formula & space group & system & measured & theory & remark & result \\
\hline
lanthanum tantalate (LaTaO$_{4}$) & No. 31 & cell parameters taken from LuTaO$_{4}$ & - & PBE0@PBE & - & calculated band gap E$_{g}$ 6.5 eV \\
B2NAs & Pm & +4.5% shear strain between [001] and [010] & - & DFT-r2SCAN & - & density of states within about 0.4 eV of the Fermi energy 0.110 states/eV per atom; strain-induced change in total energy 9.854 meV/atom; shear stress τ 6.888 GPa \\
tetragonal PbTiO3 & P4mm & +1.6% biaxial strain in the (001) plane & - & DFT-PBEsol & - & strain-induced change in total energy 3.435 meV/atom; avg. in-plane stress (+ = tension) 2.926 GPa \\
In5ScN6 & P31m & on the lattice of In5AlN6 & - & DFT-r2SCAN & - & mean NN distance 2.098 Å; mean distance between the scandium site and the 4 closest atoms 2.066 Å \\
hexagonal diamond silicon & - & - & Si (Fd-3m): volume 20.02 Å³/atom (diffraction) & Tersoff (force field) & - & volume per atom 20 Å^3/atom \\
Pt$_{2}$Fe & No. 164 & cell parameters taken from FeCo$_{2}$ & - & rVV10 & - & density of states within about 0.2 eV of the Fermi energy 1.071 states/eV per atom; mean Fermi velocity ⟨v$_{F}$⟩ 4.433 10⁵ m/s; spin polarization near E$_{F}$ 7.13 %; maximum site-projected spin moment 2.191 Bohr magnetons \\
Bi$_{4}$P$_{2}$Te$_{5}$Se & No. 156 & +1% isotropic strain within the (10$\bar{1}$0) plane & - & MACE-MPA-0 (machine-learned potential) & - & volume per atom 33 Å^3/atom \\
Ta$_{2}$NbHf$_{2}$C$_{5}$ & No. 44 & - & - & DFT-r2SCAN & - & volume per atom 12 Å^3/atom \\
TiAl$_{2}$BaO$_{6}$ & No. 121 & - & - & RPBE & - & harmonic average of the effective mass of holes over crystal directions 1.368 m_e \\
Si$_{6}$Ge$_{5}$C & No. 8 & +3.6% [001]/[010] shear strain & - & HSEsol & - & calculated smallest valence-to-conduction band gap at the same k-point 0.951 eV \\
Ni$_{2}$Co$_{2}$SiGe$_{3}$ & No. 6 & - & - & SevenNet-l3i5 (machine-learned potential) & - & bulk modulus B 161 GPa \\
lead(II) selenide (PbSe) & No. 63 & uniaxial strain ε = +2.4% along [100] & unstrained PbSe (Fm-3m): volume 28.67 Å³/atom (298 K, diffraction) & r²SCAN+rVV10 & - & volume per atom 29 Å^3/atom \\
triiron aluminide (Fe$_{3}$Al) & No. 221 & at 12 GPa & - & DFT-PBEsol & doubtful & density of states within about 0.2 eV of the Fermi energy 0.642 states/eV per atom; spin polarization near E$_{F}$ -6.37 % \\
MnAu & No. 129 & - & - & DFT-PBEsol & not the ground state & net spin moment 1.8 μB/atom \\
NbInS$_{3}$ & - & 2D slab, in-plane ε$_{xx}$ = ε$_{yy}$ = -0.75% & - & PBEsol+SOC & - & calculated band gap E$_{g}$ 0.0 eV \\
Rb$_{2}$FCl & No. 28 & uniaxial strain ε = -0.5% along [100] & - & DFT-PBE & - & strain-induced change in total energy 0.137 meV/atom; axial stress under uniaxial loading (tensile positive) -0.162 GPa \\